DFT results

## LiTaNb2N4 (Pnnm)
DFT-r2SCAN results
net moment: 0.0 μB/atom

## ZrVTe4 (P2/m)
r2SCAN+rVV10 results
net moment: 0.2 μB/atom

## I2Y (I4/mmm, tetragonal)
DFT-r2SCAN results
net moment: 0.0 μB/atom

## As2SeSn4 (C2/m, monoclinic)
r2SCAN+rVV10 results
net moment: 0.0 μB/atom

## C2O6Ti (P-1, triclinic)
r2SCAN+rVV10 results
net moment: 0.0 μB/atom

## TbSn3Bi5 (P3m1)
r2SCAN+rVV10 results
remark: 4f moments left out
net moment: 0.0 μB/atom

## BiNbO5Sr (Pnma, orthorhombic)
DFT-r2SCAN results
net moment: 0.0 μB/atom

## Tl2CaO4 (Cmcm)
DFT-r2SCAN results
net moment: 0.0 μB/atom

## BiO5Ti2 (Pbam, orthorhombic)
r2SCAN+U+rVV10 results
net moment: 0.0 μB/atom

## As2Nb3Rh2 (P-3, trigonal)
r2SCAN+rVV10 results
remark: the magnetic order is undecided
net moment: 0.0 μB/atom

## CrVO5 (P4/n)
r2SCAN+U results
net moment: 0.0 μB/atom

## Ge (Ia-3)
DFT-r2SCAN results
net moment: 0.0 μB/atom

## Ba2CuTaTe5 (Cmcm, orthorhombic)
DFT-r2SCAN results
net moment: 0.0 μB/atom

## CrNb5O6 (P4/mmm, tetragonal)
DFT-r2SCAN results
net moment: 0.0 μB/atom

## CuNaO2 (C2/m, monoclinic)
r2SCAN+U results
net moment: 0.0 μB/atom

## Ge2VZr (Cmmm, orthorhombic)
DFT-r2SCAN results
net moment: 0.0 μB/atom

## Sr3Co2O6 (R-3c)
r2SCAN+U results
net moment: 0.0 μB/atom
observed: saturation moment per atom 0.4091 μB (powder, in a saturating field, SQUID magnetometry)

## NaO8Ru3 (P-3m1, trigonal)
DFT-r2SCAN results
remark: the magnetic order is undecided
net moment: 0.0 μB/atom

## H4K2Pd (I4/mmm, tetragonal)
DFT-r2SCAN results
net moment: 0.0 μB/atom

## HgPbSr (P6_3mc, hexagonal)
DFT-r2SCAN results
net moment: 0.0 μB/atom

## Cd3MgTe4 (P-43m, cubic)
r2SCAN+rVV10 results
net moment: 0.0 μB/atom

## CaFeIn (I4/mmm, tetragonal)
DFT-r2SCAN results
net moment: 0.9 μB/atom

## Ca2CoN2Ni (Pmmm, orthorhombic)
DFT-PBEsol results
net moment: 0.0 μB/atom

## FeIn4Si5 (P63/mmc)
DFT-r2SCAN results
net moment: 0.0 μB/atom

## Cu2FeHf (R3m, rhombohedral)
DFT-r2SCAN results
remark: the magnetic order is undecided
net moment: 0.0 μB/atom

## Ir4O (Pm-3m)
DFT-r2SCAN results
net moment: 0.5 μB/atom

## BiLaOS2 (P4/nmm, tetragonal)
vdW-DF3-opt2 results
net moment: 0.0 μB/atom

## Cd2Cu2O5 (P4_2/m, tetragonal)
DFT-r2SCAN results
remark: the magnetic order is undecided
net moment: 0.1 μB/atom

## NiPt (Pmma)
DFT-r2SCAN results
net moment: 0.7 μB/atom
observed: Ni0.5Pt0.5 (alloy, Fm-3m): saturation moment per atom 0.22 μB (average moment per atom)

## O6TiV2 (P2_1/m, monoclinic)
DFT-r2SCAN results
net moment: 0.2 μB/atom

## Bi3O12RuSr2 (P-1, triclinic)
DFT-r2SCAN results
net moment: 0.0 μB/atom

## Mn9RuSn2 (P-3m1)
DFT-r2SCAN results
remark: the magnetic order is undecided
net moment: 0.3 μB/atom